Within HSE06@PBE, cassiterite (tin dioxide) is found to have a theoretical band gap of 2.8 eV. When SnO2 (P42/mnm) is measured, the band gap is 3.6 eV (300 K, optical).

Within GGA-PBEsol, ideal β-cristobalite germanium dioxide (-1% biaxial strain in the (110) plane) is found to have a volumetric mass density of 2.724 g cm⁻³, an average nearest-neighbor distance ⟨dNN⟩ of 1.729 Å, a minimum first-shell distance around Ge of 1.727 Å, a d_max from Ge to its first coordination shell of 1.733 Å and an out-of-plane strain normal to (110) of 1.079 %. Measurements on unstrained GeO2 (phase not stated) find a density of 4.28 g/cm³.